Computed values

| formula | space group | system | measured | method | remark | result |
|---|---|---|---|---|---|---|
| LiGaF<sub>4</sub> | R-3m | in the LiInF<sub>4</sub> lattice | - | HSE06@PBE | - | computed minimum vertical band gap 6.150 eV |
| WMoTe<sub>4</sub> | - | two-dimensional crystal, ε<sub>biax</sub> = -0.8% in plane | - | HSE06 | - | ionization potential 5.07 eV |
| Si | C2/m | (001)-plane biaxial strain: +1.6% | unstrained Si (Fd-3m): volume = 20.02 Å³/atom (300 K, diffraction) | r2SCAN | - | average volume per atom 21.4 Å3/atom |
| Pd<sub>3</sub>AuCu<sub>4</sub> | Pmm2 | uniaxial strain ∥ [001]: -1% | - | PBEsol | - | maximum first-shell bond length around copper 2.710 Å |
| BaCaTi<sub>2</sub>O<sub>6</sub> | Pmm2 | - | - | GW (G0W0@PBE) | - | computed minimum vertical band gap 4.363 eV |
| SnHfS<sub>2</sub>Se<sub>2</sub> | P2/m | - | - | rev-vdW-DF2 | - | average volume per atom 24.6 Å3/atom |
| VPd<sub>5</sub>Br<sub>2</sub> | - | two-dimensional crystal | - | PBEsol | - | workfunction 4.80 eV |
| CuCrHfSe<sub>4</sub> | P2/m | - | - | PET-OMat-S (machine-learned potential) | without LO-TO splitting | highest-frequency Γ mode without LO–TO splitting 252 cm^-1 |